Computed values

- Cu2InAlO4 (P2/m, No. 10): GW (G₀W₀@PBE) theoretical min. direct gap 2.194 eV
- InScAl2N4 (P3m1, No. 156): GGA-PBE theoretical min. direct gap 1.619 eV
- ordered PbS0.5Se0.5 (R-3m, No. 166): mBJ theoretical min. direct gap 1.071 eV; vs observed: PbS0.5Se0.5 (alloy, Fm-3m): band gap = 0.33 eV (300 K)
- YScSi2O7 (C2, No. 5): r2SCAN meta-GGA theoretical min. direct gap 5.567 eV
- pyrite-type CdSe2 (Pa-3, No. 205): HSE06@PBE theoretical min. direct gap 1.603 eV
- ordered In0.5Ga0.5Se, 2D form, uniaxial strain of +0.8% in the sheet plane, transverse to the shortest primitive vector: SCAN theoretical min. direct gap 1.737 eV
- hexagonal BN: GW (G₀W₀@PBE) theoretical min. direct gap 5.123 eV; vs observed: BN (hexagonal (layered), P63/mmc): smallest direct gap = 6.42 eV (film, 300 K, photocurrent excitation spectroscopy)
- cubic perovskite YAlO3, pressure: 2.5 GPa: r2SCAN meta-GGA theoretical min. direct gap 4.049 eV